Calculated properties

According to MACE-MPA-0 (machine-learned potential), Mo2 N1 O5 Pb2 [P4/mmm, No. 123] has a lowest ω_opt(Γ) (< 0 if imaginary) of -81.40 cm-1.

According to r²SCAN+D3(BJ), AgReO4 (silver perrhenate) [I41cd, No. 110] has a lowest ω_opt(Γ) (< 0 if imaginary) of 20.02 cm-1, a relative permittivity εr (electronic contribution, averaged over directions) of 3.715, a zero-frequency electronic refractive index (directional average) of 1.927 and a birefringence (ne − no) of 0.044.

According to GGA-PBEsol, enstatite (magnesium metasilicate) has a lowest ω_opt(Γ) (< 0 if imaginary) of 81.11 cm-1, a relative permittivity εr (electronic contribution, averaged over directions) of 2.922 and a zero-frequency electronic refractive index (directional average) of 1.710. Experimentally, it has an electronic permittivity of 2.76 (along a, 60 K, polarised infrared reflectance) and a refractive index of 1.659 (enstatite, at 589 nm, mean index).

According to GGA-PBEsol, AuSb2 (gold diantimonide) [Fm-3m, No. 225] (on the lattice of AuAl2) has a lowest ω_opt(Γ) (< 0 if imaginary) of 188.8 cm-1.